Computed values

revTPSS gives WNbCo6 [P4/mmm, No. 123] (+3.6% equibiaxial strain in (001)) a calculated band gap of 0.0 eV.

PBE0@PBE gives GeSi3O8 [P3, No. 143] a calculated band gap of 7.4 eV.

r2SCAN meta-GGA predicts that ZrW2TiSi4 [Pm, No. 6] (+1.5% (001) biaxial strain, out-of-plane dimension fixed) has a calculated band gap of 0.0 eV.

DFT-LDA predicts that YNbO4 [P2/c, No. 13] (+2% (010) biaxial strain, out-of-plane dimension fixed) has a calculated band gap of 3.3 eV. In the lab, unstrained YNbO4 (C2/c) shows a band gap of 4.1 eV.

revTPSS gives TiNbWN3 [P3m1] a calculated band gap of 0.0 eV.

r2SCAN meta-GGA gives a sheet of ZrSnSe4 (isotropic in-plane strain of -1.5%) a calculated band gap of 0.0 eV.

GW (G₀W₀@PBE) gives LaH2F [P6/mmm, No. 191] (remark: doubtful: the step to a band edge, which was taken from another method's bands, may not hold here) a calculated band gap of 3.7 eV.

r2SCAN meta-GGA gives A15 Nb3Ir (+2.4% (001) biaxial strain, out-of-plane dimension fixed) a calculated band gap of 0.0 eV. When unstrained Nb3Ir (Pm-3n) is measured, the band gap is 0 eV (a metal, no gap).

r2SCAN+rVV10 gives ZrSSe [R3m, No. 160] a calculated band gap of 0.4 eV. Experiment gives ZrSSe (alloy, P-3m1) a band gap of 1.32 eV (optical absorption).

WC gives Na2ZnGe [Cmcm, No. 63] (shear strain of +2.4% between the [010] and [100] directions) a calculated band gap of 0.0 eV.

HSE06@PBE gives LiSbTe2 [R3m] a calculated band gap of 0.6 eV.

PBE0 predicts that BaSrTi2O6 [P4/mmm] has a calculated band gap of 3.9 eV. Measurements on Ba0.5Sr0.5TiO3 (alloy, Pm-3m) find an optical gap of 3.2 eV (film, spin-coated at 8000 rpm on Si, annealed at 850 C, Tauc plot from reflectance).

optB88-vdW predicts that PtPdSe4 [P2_1/c, No. 14] (-0.5% equibiaxial strain in (001)) (remark: doubtful: so small a gap may close between the k-points) has a calculated band gap of 0.1 eV.

HSE06@PBE gives SnSiO4 [P2, No. 3] a calculated band gap of 4.6 eV.

HSE06 hybrid DFT gives H [I4/mmm, No. 139] (uniaxially strained by -1.2% along [001]) a calculated band gap of 10.4 eV. In the lab, unstrained H2 (P63/mmc) shows a band gap of 14.5 eV (vacuum-ultraviolet absorption).

LAK predicts that AgNaCl2 [R-3m, No. 166] (in the AgCuCl2 lattice) has a calculated band gap of 3.8 eV.